DFT results

crystal  symmetry  theory  volume per atom [Å³/atom]  measured
MnP-type ZrTe  -  DFT-r2SCAN  24.8  volume = 24.20 Å³/atom (293 K, diffraction)
VHfTaC3  Imm2  DFT (LDA)  10.5  -